Within r2SCAN, dicalcium magnesium disilicate (P-421m) is found to have a r²SCAN energy gap without spin-orbit interaction of 5.23 eV. Experiment gives Ca2MgSi2O7 (P-421m) an optical gap of 7.0 eV (roughly, between 10 K and room temperature, from the excitation spectra of Eu²⁺).